Computed values

With DFT-PBEsol, we obtain for V4MnIr5 in P4/mmm (remark: doubtful) a largest spin moment on one atom of 1.035 μB.
With LMBJ, we obtain for Ra2MnF6 in P-3m1, No. 164 a largest spin moment on one atom of 4.634 μB.
With r2SCAN+rVV10, we obtain for the neutral Cs vacancy (VCs) in Cs2LiYI6 in Fm-3m, No. 225 (supercell size: 40 atoms) a largest spin moment on one atom of 0.036 μB.
Calculations on BaCe2ZnS5 in I4/mcm, No. 140 with DFT-PBEsol yield a largest spin moment on one atom of 0.892 μB.
With DFT-HSE06, we obtain for the (11-20) surface plane of PbMn2O6 in P-31m, No. 162 (7.4 Å slab) (remark: not the ground state) a largest spin moment on one atom of 2.699 μB.
With HISS, we obtain for CsUAuSe3 in Cmcm, No. 63 a largest spin moment on one atom of 1.941 μB.
Experimentally, NiWO4 (P2/c) has an ordered moment of 2.25 μB (for Ni, by neutron diffraction, on a single crystal). Calculations on NiWO4 in P2/c with revTPSS (remark: not the ground state) yield a largest spin moment on one atom of 1.593 μB.
Calculations on MnTe2S6 in C2/m, No. 12 with HSEsol yield a largest spin moment on one atom of 3.410 μB.
With r2SCAN+D3(BJ)-ATM, we obtain for Zr substituting for Al (site 2 of 2) in CaAl2O4 in P21/m (1 in 8) (remark: doubtful: differences from other cells or methods may come from unequal k-meshes, smearings or other settings) a largest spin moment on one atom of 0.326 μB.
With HISS, we obtain for the (11-20) surface plane of corundum-type V2O3 in R-3c, No. 167 (4.8 Å slab) a largest spin moment on one atom of 1.714 μB.
Calculations on the neutral As vacancy (VAs) (site 4 of 7) in In4GaAl2As7 in Cm, No. 8 (supercell size: 42 atoms) with HISS yield a largest spin moment on one atom of 0.162 μB.
With DFT-HSE06, we obtain for a sheet of CoC4N2H4Cl2 in Cmmm, No. 65 (2 ML) a largest spin moment on one atom of 2.667 μB.